DFT results

crystal & space group & theory & volume per atom [A^3/atom] & experiment \\
\hline
Ni4InSb & #187 & PBE & 14.1 & - \\
Te2GeO6 & #14 & SevenNet-0 (machine-learned potential) & 15.6 & volume 14.81 Å³/atom (293 K, diffraction) \\
CuInF4 & #65 & PBE & 14.7 & - \\
Ta3GeSi5 & #5 & PBE & 14.9 & - \\
SnSi3 & #42 & PW91 & 25.3 & - \\
B1 zirconium nitride & - & PBE & 12.0 & volume 11.99 Å³/atom (diffraction) \\
hafnium germanate & #119 & SevenNet-0 (machine-learned potential) & 12.7 & HfGeO4 (I41/a): volume 10.34 Å³/atom (diffraction) \\
HfTaZr2Nb4W4 & #25 & LDA & 18.0 & - \\
zinc-blende aluminum phosphide & #216 & PET-MAD-S 1.6+D3(BJ) (machine-learned potential) & 20.2 & - \\
Sr4Al3GaGe4 & P-6m2 & PBEsol & 24.6 & - \\
Hf2CN & #12 & MACE-MPA-0 (machine-learned potential) & 12.1 & - \\
CrB-type YbSi & - & PBEsol & 22.3 & - \\
NaSbTe2 & R-3m & PBEsol & 30.9 & - \\
CoNiAsSb & #156 & SevenNet-l3i5 (machine-learned potential) & 15.9 & - \\
tetragonal scheelite BVO & - & PBEsol & 12.6 & BiVO4 (Pbcn): volume 13.46 Å³/atom (diffraction) \\
CsLiBrCl & #129 & PET-OMat-S (machine-learned potential) & 32.4 & - \\
Sn2Ge5Si & Pm & AM05 & 25.9 & - \\
SrZnO2 & Pnma & PET-OMat-S+D3(BJ) (machine-learned potential) & 13.9 & volume 13.90 Å³/atom (diffraction) \\
silicon-I & - & PBEsol & 20.1 & volume 20.02 Å³/atom (298 K, diffraction) \\
nickel disilicide & #140 & SevenNet-l3i5 (machine-learned potential) & 12.4 & NiSi2 (Fm-3m): volume 13.17 Å³/atom (diffraction) \\
LuAP & #161 & MACE-MPA-0 (machine-learned potential) & 10.2 & - \\
Ni2In3 & #164 & PET-OMat-S (machine-learned potential) & 18.2 & volume 17.65 Å³/atom (diffraction) \\
W3Mo3B2P2 & #38 & PBE & 12.9 & - \\
zirconium germanate & #88 & PBEsol & 10.4 & volume 10.41 Å³/atom (diffraction) \\
Si2GeC & #115 & MS2 & 15.1 & - \\
W3VO8 & Cm & PBEsol & 11.7 & - \\
Pd2Ni3 & #12 & MACE-MPA-0 (machine-learned potential) & 12.8 & - \\
GaAl5Sb5As & #6 & PBEsol & 28.1 & - \\
NbCoSn & #216 & PET-OMat-S (machine-learned potential) & 17.8 & volume 17.57 Å³/atom (diffraction) \\
CdZnPF & #187 & PET-MAD-S 1.6 (machine-learned potential) & 18.5 & - \\
Nb2Mo2Se3S3 & Pm & PET-OMat-S (machine-learned potential) & 18.8 & - \\
CuAu-I GaAlAs2 & - & PBEsol & 22.8 & - \\